Compound  Symmetry  Case  Method  V/N [Å³/atom]  expt.
palmierite-type Ba$_3$V$_2$O$_8$  -  (0001) plane strained biaxially by -1%  PET-OMat-S (machine-learned potential)  16.5  unstrained Ba3V2O8 (R-3m): volume = 15.70 Å³/atom (diffraction)
rhombohedral ordered MnClBr$_{0.5}$I$_{0.5}$  No. 160  +0.5% uniaxial strain parallel to [0001]  rev-vdW-DF2  26.1  -
monoclinic C$_{18}$H$_{12}$  No. 15  -  rVV10  9.2  volume = 9.49 Å³/atom (125 K, diffraction)
monoclinic AgScS$_2$O$_8$  No. 12  -  MACE-MPA-0 (machine-learned potential)  15.3  -
triclinic Zr$_3$NbTa$_6$Si$_8$  No. 1  -  MACE-MPA-0 (machine-learned potential)  16.6  -
In5AlP5Sb  Pmm2  -1% uniaxial strain along [100]  GFN1-xTB (tight binding)  26.4  -
trigonal Ba$_2$MnO$_3$  No. 164  P = 16 GPa  DFT (PBEsol)  14.6  Ba2MnO3 (Cc) at ambient pressure: volume = 17.88 Å³/atom (diffraction)
rhombohedral Nb$_2$Os$_3$Sn$_2$  No. 160  -  BEEF-vdW  18.2  -
tetragonal Sc$_2$Ti$_2$CdSb  No. 107  -  SevenNet-l3i5 (machine-learned potential)  21.2  -
tetragonal Ge$_2$Si  No. 139  atoms initially in the MoSi$_2$-type arrangement  PET-MAD-S 1.6 (machine-learned potential)  18.1  -
SnTe  Pm-3m  -  DFT (r2SCAN)  29.3  SnTe (Fm-3m): volume = 31.55 Å³/atom (diffraction)
CdZnSe2  P3m1  -3.6% biaxial strain in the (0001) plane  PET-OMat-S+D3(BJ) (machine-learned potential)  24.4  -
monoclinic ZnTa$_2$O$_6$  No. 5  -  DFT (PBEsol)  12.4  ZnTa2O6 (Pbcn): volume = 11.32 Å³/atom (diffraction)
tetragonal HgIn$_2$S$_4$  No. 82  -  PBEsol+D3  24.2  HgIn2S4 (Fd-3m): volume = 22.57 Å³/atom (diffraction)
CaCdNb4O12  C2/m  -1% uniaxial strain along [010]  DFT (PBEsol)  12.8  -
Li4SnSiS6  Cm  -  DFT (PBEsol)  20.3  -
cubic ordered Hg$_{0.75}$Zn$_{0.25}$S  No. 215  chemically ordered, P$\bar{4}$3m  Stillinger-Weber (force field)  23.8  -
Mn3CdO4  R-3m  -  LDA+U  10.7  -
tetragonal Hf$_2$ReRh  No. 123  -  DFT-LDA  16.5  -
orthorhombic Mg$_2$FePN$_4$  No. 42  -  DFT (PBEsol)  11.0  -
monoclinic C$_7$H$_3$F$_2$N  No. 11  P = 1 GPa  PET-OMAD-S+D3(BJ) (machine-learned potential)  10.3  C7H3F2N (P21/m) at ambient pressure: volume = 11.80 Å³/atom (172 K, diffraction)
Ge2TeSe  P4/mmm  -1% uniaxial strain along [110]  DFT-LDA  22.8  -
hexagonal TiFeAs  No. 189  -  DFT (r2SCAN)  13.4  -
cubic Nb$_6$NiAu  No. 200  -  hybrid DFT (HSE06)  16.9  -